Simulation summary

Sc3Cu2In4 (C2/m) by r²SCAN -> site-resolved magnetic moment (Cu) 0.03 Bohr magnetons
Rh4PdPt2 (R-3m) by r²SCAN -> site-resolved magnetic moment (Pd) 0.29 Bohr magnetons, site-resolved magnetic moment (Pt) 0.10 Bohr magnetons
Fe4NiPt3 (C2/m) by r²SCAN -> site-resolved magnetic moment (Ni) 0.84 Bohr magnetons
YTaGe (P4/nmm) by r²SCAN -> site-resolved magnetic moment (Y) 0.22 Bohr magnetons, site-resolved magnetic moment (Ta) 0.05 Bohr magnetons
MnHfV2O6 (P1) by r2SCAN+U -> site-resolved magnetic moment (Mn) 4.15 Bohr magnetons
CoNi4Ru (C2/m) by r²SCAN -> site-resolved magnetic moment (Co) 2.09 Bohr magnetons, site-resolved magnetic moment (Ru) 1.46 Bohr magnetons
Cs2PaI4Cl2 (C2/m) by r2SCAN+rVV10 -> site-resolved magnetic moment (Pa) 0.93 Bohr magnetons
RbCoTeO6 (P312) by r2SCAN+U -> site-resolved magnetic moment (Co) 1.61 Bohr magnetons, site-resolved magnetic moment (O) 0.04 Bohr magnetons
elpasolite Cs2KFeF6 by r2SCAN+U -> site-resolved magnetic moment (Fe) 4.10 Bohr magnetons, site-resolved magnetic moment (F) 0.09 Bohr magnetons
Ce2AmO6 (P-3m1) by r²SCAN -> site-resolved magnetic moment (Ce) 0.04 Bohr magnetons, site-resolved magnetic moment (Am) 4.82 Bohr magnetons
HfFe5B2 (Immm) by r²SCAN -> site-resolved magnetic moment (Hf) -0.19 Bohr magnetons, site-resolved magnetic moment (B) -0.18 Bohr magnetons
MnFeCoGe (F-43m) by r²SCAN -> site-resolved magnetic moment (Mn) 3.01 Bohr magnetons, site-resolved magnetic moment (Fe) 2.71 Bohr magnetons, site-resolved magnetic moment (Co) 1.57 Bohr magnetons, site-resolved magnetic moment (Ge) -0.05 Bohr magnetons [experiment: ordered moment = 1.95 μB (polycrystal, for Mn, 295 K, XMCD sum rules), ordered moment = 0.82 μB (polycrystal, for Co, 295 K, XMCD sum rules)]